Simulation summary

[SevenNet-0+D3(BJ) (machine-learned potential)] rhombohedral ordered GaP0.25As0.75 in R3m, #160, substitutional Sn impurity at the Ga site (SnGa) (site 4 of 4), -0.5% equibiaxial strain in (0001) ∥ cubic {111}, replacing 1 in every 16: substitution energy = 0.7 eV
[GGA-PBE] La3Al2GaO9 in P-3m1: mixing energy relative to LaAlO3 and LaGaO3 in the Pm-3m structure = -0.231 meV per atom
[r²SCAN] M-carbon (C) in C2/m, #12: average volume per atom = 6 A^3/atom; vs measured: C (Fd-3m): volume = 5.67 Å³/atom (303 K, diffraction)
[r²SCAN] Pt2Al3 in P-3m1, Ge substituting for Al (11-fold site), 1 in 18: near-Fermi-level density of states (DOS, window half-width ≈ 0.4 eV) = 0.172 states/eV per atom